| Formula | Symmetry | Case | Functional | Calculated energy gap [eV] | measured |
|---|---|---|---|---|---|
| SnCo | #63 | - | HISS | 0.0 | SnCo (P6/mmm): band gap 0 eV (metallic, no gap) |
| VWS3Se | #156 | +1% biaxial strain in the (0001) plane | MS2 | 0.0 | - |
| antiperovskite InNi3C | - | - | PBEsol | 0.0 | - |
| Na2GeMoN4 | #82 | -0.8% uniaxial strain along [001] | M06 | 3.8 | - |